Calculated properties

ordered Cs0.5Na0.5O4I (space group R-3m, rhombohedral) by PBEsol (remark: doubtful) -> formation energy -0.77 eV per atom
ordered Ge0.1Si0.9 (space group I-4m2, tetragonal) by PBE -> calculated smallest direct gap 0.523 eV
BC8 germanium, -1.5% (110) biaxial strain by PET-OMat-S (machine-learned potential) -> volume 21.4 Å³ per atom [observed: unstrained Ge (Fd-3m): volume 22.63 Å³/atom (298 K, diffraction)]
Ca2SnTeO6 (space group C2/m, monoclinic), +1% (001) biaxial strain by SevenNet-l3i5 (machine-learned potential) -> energy relative to the unstrained cell 1.610 meV/atom, mean in-plane stress, positive in tension 1.875 GPa
TiMoN2 (space group P63/mmc, hexagonal), external pressure of 12 GPa by PBEsol -> volume 9.3 Å³ per atom
TaNbO5 (space group Pmc21, orthorhombic), +1.5% (010) biaxial strain by r2SCAN -> longest distance from O to its first shell of neighbours 1.931 Å
ordered Hf0.5Ti0.5NiSn (space group Pmn21, orthorhombic) by PBE -> longest distance from Hf to its first shell of neighbours 2.654 Å
Ti2Nb3CrN6 (space group P3m1), +2% uniaxial strain along [11-20], other dimensions held by WC -> net magnetic moment 0.19 μB per atom
LaScAl2O6 (space group I-42m, tetragonal) by PBE -> mean electron effective mass 1.23 electron masses
GeSi2O6 (space group C222, orthorhombic), uniaxial strain ε = -0.5% along [001] by r2SCAN -> volume 14.5 Å³ per atom
RbLaOSe (space group Pmm2, orthorhombic) by PBE -> bulk modulus 30 GPa
Hf2ZrSiO8 (space group R3m, rhombohedral) by PBE -> volume 10.4 Å³ per atom